Computed values

Crystal; Space group; Case; Functional; Remark; Magnetization M [μ_B/atom]; lab value
O₂PrY; R-3m; -; PBEsol; -; 0.52; -
AuCMn₂; C2/m; -; LDA; -; 1.23; -
AgCuF₆; P312; sheared by +3.6% between the [11-20] and [1-100] axes; PBEsol+SOC; -; 0.00; -
hexagonal Fe₃Sn; -; -; SCAN+rVV10; -; 1.96; net moment 1.7 μB/atom (at 2 K, by SQUID magnetometry, on a single crystal)
BiMnRu₂; Fm-3m; -; LDA; -; 1.01; -
CsS₂V; C2/c; -; LDA; -; 0.11; -
C₃CrNbV; C2; -; r2SCAN; -; 0.38; -
CoSc; Pm-3m; -; HSE06; -; 0.15; -
CoF₆Tl; R-3; -; PBEsol+U; -; 0.50; -
F₆NO₂Pd; Cmmm; external pressure of 1.5 GPa; r²SCAN+D3(BJ); -; 0.10; -
GaPtV; P-62m; -; PBEsol; -; 0.16; -
Pb2Fe2OS2F2; I4/mmm; -2% biaxial strain in the (001) plane; HISS; -; 0.89; -
FeNb₃Rh₂; P4/mmm; -; vdW-DF2; -; 0.15; -
GdOSe₂Te; P4/nmm; sheared by +1.2% between the [100] and [001] axes; HSE06; -; 1.40; -
Pt2Pd2CoNi3; C2/m; -; PBEsol; -; 0.70; -
Ag₂Mn; P4/nmm; -; HSE06; not the ground state; 1.49; -
CoPd3; Pm-3m; -; r2SCAN; -; 0.80; CoPd3 (phase not stated): saturation moment per atom 0.84 μB
LaMnFePb2; I-4m2; -; WC; not the ground state; 1.27; -
Cr6PdPtN2; Fm-3m; +6.75% shear strain between [001] and [110]; optB88-vdW; -; 0.00; -
TiRuNiAl; F-43m; on the lattice of TiFeNiAl; r2SCAN; -; 0.17; -
CeNaSe₂; R-3m; -; LDA+SOC; -; 0.23; -
CrP; I4₁md; lattice parameters set to VP values; PBEsol; -; 0.22; -
L10 AlMn; -; +1% strain along the [100] axis, no transverse cell relaxation; HISS; -; 2.06; -
MnO₃Sr₂; Immm; under uniaxial strain of -1% in the [010] direction; MS1; doubtful: the cells may be in different spin or electronic states, so their differences needn't come from the stated change; 0.50; -